Calculated properties

When orthorhombic AlAg₇ [Fmmm, No. 69] is calculated with SevenNet-0 (machine-learned potential), the atomic volume is 18 Å^3/atom.
We ran PBEsol on YLu2TaO7 [Cmcm] and found that its electron band mass is 1.09 mₑ.
When tetragonal AgPd₂Mg [P4/mmm, No. 123] is calculated with HSE06, the bulk modulus K is 114 GPa.
When C12H11Cl3CoN6 [P-1] (at 2 GPa) is calculated with r2SCAN+rVV10, the largest local spin magnetic moment μ_spin is 2.451 μ_B.
When monoclinic NaH₃NBr [P2₁, No. 4] is calculated with DD-PBE0, the calculated direct band gap is 7.463 eV.
When hexagonal WTaN₂ [P6̄m2, No. 187] (-3.6% biaxial strain in the (0001) plane, other dimensions held) is calculated with r2SCAN, the D(E) averaged from about 0.2 eV below to about 0.2 eV above EF is 0.353 states/eV per atom, the average band velocity magnitude at EF is 6.282 10⁵ m/s, the ΔE vs. the undeformed cell is 82.12 meV per atom and the average in-plane normal stress (+ tensile, − compressive) is -37.80 GPa.
When cubic RuNdCa₂O₆ [Fm3̄m, No. 225] is calculated with r2SCAN (remark: doubtful: the cell isn't fully relaxed), the heat of formation is -2.4 eV/atom.
We ran AK13 on orthorhombic AlGa₂PAs₂ [Imm2, No. 44] and found that its orientationally averaged effective hole mass (harmonic average) is 0.284 mₑ.
When monoclinic Ga₆PAs₅ [Cm, No. 8] (-2% biaxial strain in the (010) plane) is calculated with PBEsol, the calculated VBM–CBM gap is 0.7 eV.
We ran r2SCAN on Pt5CuAl4 [P4/mmm] and found that its mass density is 13.43 g/cm^3, its average nearest-neighbour interatomic distance is 2.620 Å, its lattice constant a is 3.177 Å, its length of lattice vector c is 14.04 Å and its average first-shell bond length around the Pt site is 2.802 Å.
When 15R-SiC [R3m] is calculated with r2SCAN+D4, the orientationally averaged effective hole mass (harmonic average) is 0.594 mₑ. Experimentally, SiC (4H, P63mc) has a hole mass of 1 m_e (300 K).
When tetragonal In₂AuPd₂Co [P4̄m2, No. 115] is calculated with HSE06, the D(E) averaged from about 0.2 eV below to about 0.2 eV above EF is 0.265 states/eV per atom, the spin polarization P close to the Fermi level is -0.34 % and the largest local spin magnetic moment μ_spin is 2.056 μ_B.
When RuPd3Ir2Si3 [Imm2] is calculated with HSE06, the D(E) averaged from about 0.4 eV below to about 0.4 eV above EF is 0.441 states/eV per atom.
When UAs [Fm-3m] is calculated with r2SCAN (remark: doubtful), the G_Hill is 34.88 GPa, the Hill-averaged Young's modulus is 89.93 GPa and the Poisson's ratio (Voigt–Reuss–Hill average) is 0.289.
When L12 Pt₃V is calculated with r2SCAN, the atomic volume is 15 Å^3/atom. Measurements on it find a volume of 14.49 Å³/atom (diffraction).
When tetragonal Al₄Pd₃AgCa₂ [P4̄m2, No. 115] is calculated with LDA (remark: doubtful: it includes the strain energy of another functional's geometry), the heat of formation is -0.7 eV/atom.